How well do first-principles methods describe rhombohedral VI3?

### Formation energy
| source | value | notes |
|---|---|---|
| r2SCAN+rVV10 | -0.694 eV/atom | calculated |
| lab | -280.33 kJ/mol, or -0.72636 eV/atom | formation enthalpy, hexagonal, 298 K |
| lab | -67 kcal/mol, or -0.726 eV/atom | formation enthalpy, BiI3 type, 298 K |

### Density
| source | value | notes |
|---|---|---|
| r2SCAN+rVV10 | 5.13 g/cm³ | calculated |
| lab | 5140 kg/m³, or 5.14 g/cm³ | hexagonal |
| lab | 5.2 g/cm³ | X-ray density |
| lab | 5.21 g/cm³ | rhombohedral |

### Net moment
| source | value | notes |
|---|---|---|
| r2SCAN+rVV10 | 0 μB/atom | calculated |
| lab | 0.3 μB | saturation moment per atom, magnetization |